{"formula": "orthorhombic NiGe", "sg": "Pnma", "xc": "PET-OMat-S (machine-learned potential)", "volume [Å³/atom]": 13.6, "experimental value": "volume 13.40 Å³/atom (diffraction)"}
{"formula": "tetragonal ZrS", "sg": "P4/nmm", "case": "-1% isotropic strain within the (100) plane", "xc": "r2SCAN meta-GGA", "volume [Å³/atom]": 17.8, "experimental value": "unstrained ZrS (P4/nmm): volume 19.88 Å³/atom (diffraction)"}
{"formula": "hexagonal HfTa₃C₂", "sg": "P6₃/mmc", "xc": "MACE-MPA-0 (machine-learned potential)", "volume [Å³/atom]": 14.3}
{"formula": "monoclinic Ti₂CN", "sg": "C2/m", "xc": "DFT (PBE)", "volume [Å³/atom]": 9.9}
{"formula": "orthorhombic NiFe₅", "sg": "Cmmm", "case": "P = 7.5 GPa", "xc": "DFT (PBE)", "volume [Å³/atom]": 11.3}
{"formula": "cubic NbFeBa₂O₆", "sg": "Fm3̄m", "xc": "MACE-MPA-0 (machine-learned potential)", "volume [Å³/atom]": 13.9}
{"formula": "monoclinic Hg₂Pb₃S₅", "sg": "C2/m", "xc": "DFT (PBEsol)", "volume [Å³/atom]": 23.5}
{"formula": "FeTa2O6", "sg": "P42/mnm", "case": "spins ferromagnetic", "xc": "r2SCAN meta-GGA", "volume [Å³/atom]": 11.6, "experimental value": "FeTa2O6 (P42/mnm): volume 11.52 Å³/atom (diffraction)"}
{"formula": "tetragonal Al₈Fe₄Gd", "sg": "I4/mmm", "case": "-1.6% isotropic strain within the (001) plane", "xc": "MACE-MPA-0 (machine-learned potential)", "volume [Å³/atom]": 14.3}
{"formula": "orthorhombic Cu₂LiNaS₂", "sg": "Immm", "xc": "DFT (PBEsol)", "volume [Å³/atom]": 22.1}
{"formula": "SnSi7C8", "sg": "P3m1", "xc": "DFT-LDA", "volume [Å³/atom]": 10.9}
{"formula": "In4BrClI2", "sg": "Cm", "case": "at 0.5 GPa", "xc": "DFT-LDA", "volume [Å³/atom]": 30.3}
{"formula": "monoclinic Ti₃WSi₄", "sg": "Pm", "case": "under uniaxial strain of +1% in the [100] direction", "xc": "PET-OMat-S (machine-learned potential)", "volume [Å³/atom]": 14.7}
{"formula": "lautite (CuAsS)", "case": "-1% isotropic strain within the (001) plane", "xc": "r2SCAN meta-GGA", "volume [Å³/atom]": 19.1, "experimental value": "unstrained CuAsS (Pnma): volume 19.35 Å³/atom (298 K, diffraction)"}
{"formula": "monoclinic PbHg₃Te₄", "sg": "Cm", "xc": "DFT (PBEsol)", "remark": "doubtful", "volume [Å³/atom]": 34.3}
{"formula": "Ga4AsP3", "sg": "P-43m", "case": "+2.4% uniaxial strain along [110]", "xc": "GFN1-xTB (tight binding)", "volume [Å³/atom]": 23.1}
{"formula": "hexagonal MgS", "sg": "P6₃mc", "xc": "DFT (PBEsol)", "volume [Å³/atom]": 22.5, "experimental value": "MgS (Fm-3m): volume 17.61 Å³/atom (diffraction)"}
{"formula": "orthorhombic PdBa₂O₃", "sg": "Immm", "case": "+3% isotropic strain within the (001) plane", "xc": "DFT (PBEsol)", "volume [Å³/atom]": 18.0, "experimental value": "unstrained PdBa2O3 (Immm): volume 17.39 Å³/atom (diffraction)"}
{"formula": "M'-TaYO₄", "sg": "P2/c", "case": "+1.5% isotropic strain within the (100) plane", "xc": "DFT-LDA", "volume [Å³/atom]": 12.0, "experimental value": "unstrained TaYO4 (P2/c): volume 12.22 Å³/atom (diffraction)"}
{"formula": "trigonal Sn₅S₃Se₇", "sg": "P3m1", "xc": "rev-vdW-DF2", "volume [Å³/atom]": 25.4}
{"formula": "trigonal Sn₂GeSe₃", "sg": "P3̄m1", "xc": "PET-MAD-S 1.6 (machine-learned potential)", "volume [Å³/atom]": 25.7}
{"formula": "CsCl-type ZrPt", "xc": "DFT (PBE)", "volume [Å³/atom]": 18.8, "experimental value": "volume 18.13 Å³/atom (diffraction)"}
{"formula": "hexagonal TiHfB₄", "sg": "P6/mmm", "case": "under uniaxial strain of +1.2% in the [0001] direction", "xc": "WC", "volume [Å³/atom]": 9.2}
{"formula": "orthorhombic GaCsOTe", "sg": "Pmm2", "xc": "DFT (PBEsol)", "volume [Å³/atom]": 28.8}